Simulation summary

crystal  space group  case  experimental value  functional  result
hexagonal LaYH6O6  P-6, #174  -1.2% biaxial strain in the (0001) plane  -  MS2  mean electron effective mass 0.57 m_e
orthorhombic CaEuHg  Pnma, #62  -  -  PBE+U  lattice constant a 8.121 Å; lattice constant b 5.140 Å; lattice constant c 9.898 Å
PbMgSeTe  P3m1  at 3 GPa  -  DFT-LDA  hole mass (harmonic mean over directions) 0.344 m_e
trigonal WMoSSe3  P3m1, #156  -2.25% biaxial strain in the (0001) plane  -  GFN1-xTB (tight binding)  volume 18 Å³/atom
perovskite-type rubidium niobate  Amm2, #38  +1% biaxial strain in the (001) plane  unstrained RbNbO3 (Amm2): volume 13.63 Å³/atom (300 K, diffraction)  PET-MAD-S 1.6 (machine-learned potential)  volume 14 Å³/atom
trigonal ordered Ge0.625Si0.375  P3m1, #156  +1% biaxial strain in the (0001) plane  -  GGA-PBE  volume 23 Å³/atom
monoclinic ordered Sc0.875In0.125N  C2/m, #12  -  -  GGA-PBE  formation energy -1.6 eV/atom
KMnAs  P4/nmm  on the lattice of KMnSb  -  GGA-PBEsol  calculated band gap 0.4 eV